Compound & Space group & System & experiment & Method & Remark & Result \\
\hline
intermetallic Fe7Ni & C2/m & - & - & DFT-PBE & - & density of states within about 0.2 eV of the Fermi level 0.964 states/eV per atom; spin polarisation near the Fermi level 9.31 %; largest spin moment on one atom 2.273 μB \\
intermetallic W3Pt & Pm-3m & - & - & DFT-PBEsol & - & density of states within about 0.2 eV of the Fermi level 0.741 states/eV per atom; mean Fermi velocity 6.309 10⁵ m/s; Drude plasma energy (mean over directions) 7.351 eV; resistivity times mean free path, ρλ (mean over directions) 6.060 10⁻¹⁶ Ω m² \\
iron selenide (FeSe) & P4/nmm & - & - & DFT (LDA) & doubtful & density of states within about 0.2 eV of the Fermi level 0.695 states/eV per atom; mean Fermi velocity 2.682 10⁵ m/s \\
ZrSeTe & - & sheet & - & MS2 & - & density of states within about 0.2 eV of the Fermi level 0.187 states/eV per atom \\
gold indium arsenide (AuInAs2) & P4/mmm & - & - & SCAN & - & density of states within about 0.2 eV of the Fermi level 0.434 states/eV per atom; mean Fermi velocity 9.473 10⁵ m/s \\
TiReS3Se & - & sheet & - & PBEsol+SOC & - & density of states within about 0.2 eV of the Fermi level 0.324 states/eV per atom \\
intermetallic Pd3AuCu4 & Pmm2 & uniaxially strained by -3% along [001] & - & DFT-PBE & doubtful: the k-mesh, or the interpolation on it, may be too coarse & density of states within about 0.2 eV of the Fermi level 0.402 states/eV per atom \\
HfTaNb2Si4 & Pmmm & at 20 GPa & - & DFT-PBE & - & density of states within about 0.2 eV of the Fermi level 0.433 states/eV per atom \\
B2 TiCo & - & - & shear modulus = 54 GPa, Young's modulus = 143 GPa, C11 = 203 GPa (rectangular parallelepiped resonance) & DFT-PBE & - & density of states within about 0.2 eV of the Fermi level 0.905 states/eV per atom; mean Fermi velocity 3.395 10⁵ m/s; spin polarisation near the Fermi level 41.92 %; shear modulus (Hill average) 67.25 GPa; Young's modulus (Hill average) 177.4 GPa; elastic constant C11 253.5 GPa \\
intermetallic MgAgZnSn & F-43m & - & - & DFT-PBE & - & density of states within about 0.2 eV of the Fermi level 0.454 states/eV per atom; mean Fermi velocity 10.66 10⁵ m/s \\
Mn3Co3Sn2 & P-4m2 & -2.4% biaxial strain in the (001) plane & - & DFT-PBE & - & density of states within about 0.2 eV of the Fermi level 0.994 states/eV per atom; spin polarisation near the Fermi level -53.42 %; largest spin moment on one atom 3.102 μB \\
intermetallic PtAg3 & P2/m & - & - & rSCAN & - & density of states within about 0.2 eV of the Fermi level 0.310 states/eV per atom; mean Fermi velocity 8.838 10⁵ m/s \\
hafnium cobalt ruthenium silicide (Hf2CoRu2Si4) & Imm2 & - & - & DFT-PBE & - & density of states within about 0.2 eV of the Fermi level 0.436 states/eV per atom \\
BP & P-6m2 & initially WC-type & - & PBE+D3(BJ) & - & density of states within about 0.2 eV of the Fermi level 0.294 states/eV per atom; mean Fermi velocity 15.27 10⁵ m/s; energy relative to the wurtzite structure 1245 meV/atom \\
NbWGeSi3 & Cm & - & - & DFT-PBE & - & density of states within about 0.2 eV of the Fermi level 0.268 states/eV per atom \\
intermetallic AuCu3Sn4 & P-3m1 & applied [11-20]–[1-100] shear of +3.6% & - & DFT-PBE & - & density of states within about 0.2 eV of the Fermi level 0.354 states/eV per atom; energy relative to the unstrained cell 1.801 meV/atom; shear stress 0.795 GPa \\